Calculated properties

At the r2SCAN meta-GGA level, tetragonal VAsO4 (#109) shows a ΔH_f of -1.89 eV per atom. According to r2SCAN meta-GGA, tetragonal AgSmSb2 (#129) has a ΔH_f of -0.76 eV per atom. At the r2SCAN meta-GGA level, cubic TlTi3N (#221) shows a ΔH_f of -0.86 eV per atom. At the r2SCAN+rVV10 level, trigonal Mg3IBr5 (#157) shows a ΔH_f of -1.62 eV per atom. According to r2SCAN meta-GGA, InNaSi2O6 clinopyroxene has a ΔH_f of -2.64 eV per atom. At the r2SCAN+rVV10 level, double perovskite Cs2NaScCl6 (Fm-3m) shows a ΔH_f of -2.48 eV per atom. At the r2SCAN meta-GGA level, RbMnFeS3 (Ama2) shows a ΔH_f of -1.00 eV per atom. According to r2SCAN meta-GGA, orthorhombic NiK2Cs2O4 (#59) has a ΔH_f of -1.22 eV per atom. At the r2SCAN+U level, MnO (Pbca) shows a ΔH_f of -1.93 eV per atom. Experimentally, MnO (Fm-3m) has a formation enthalpy of -1.996 eV/atom (powder, tabulated thermochemical value). According to r2SCAN+rVV10, Cs2KZn3As3 (P63/mmc) has a ΔH_f of -0.58 eV per atom. At the r2SCAN+D4 level, monoclinic S8O (#4) shows a ΔH_f of -0.12 eV per atom. At the DFT (PBEsol) level, cubic Ni13Co8Nb2B6 (#225) shows a ΔH_f of -0.35 eV per atom.